Calculated properties

formula & space group & case & theory & remark & V/N [Å³ per atom] & lab value \\
\hline
Ac$_2$F$_2$SeTe & #164 & - & SevenNet-l3i5 (machine-learned potential) & - & 25.2 & - \\
Al$_2$O$_6$PbSn & #123 & - & rSCAN & - & 10.2 & - \\
NiTi & #166 & - & MEAM (force field) & doubtful: it relaxed to a cell whose proportions differ from the given one's by over 8% & 14.1 & NiTi (P21/m): volume = 13.69 Å³/atom (diffraction) \\
FeNi$_{12}$Pt$_3$ & #123 & under 6 GPa & DFT (PBEsol) & - & 11.1 & - \\
L21 Co$_2$GaTi & - & - & DFT-LDA & doubtful & 11.5 & volume = 12.50 Å³/atom (diffraction) \\
I$_2$OPb$_3$Se & #8 & - & r2SCAN meta-GGA & - & 34.0 & - \\
Nb6V & R-3 & -0.75% biaxial strain in the (0001) plane & r2SCAN meta-GGA & - & 17.3 & - \\
CoHfNbSi$_2$ & #12 & -3% (010) biaxial strain & PET-OMat-S (machine-learned potential) & - & 14.5 & - \\
BiO$_8$SbSc$_2$ & #65 & - & DFT (PBEsol) & - & 12.4 & - \\
HInS & #6 & uniaxial [001] strain of +1% & PET-MAD-S 1.6+D3(BJ) (machine-learned potential) & - & 21.8 & - \\
MnAc2O4 & I4/mmm & - & r2SCAN meta-GGA & doubtful & 15.2 & - \\
CaAuGa & Pnma & - & DFT (PBEsol) & - & 20.9 & volume = 21.31 Å³/atom (diffraction) \\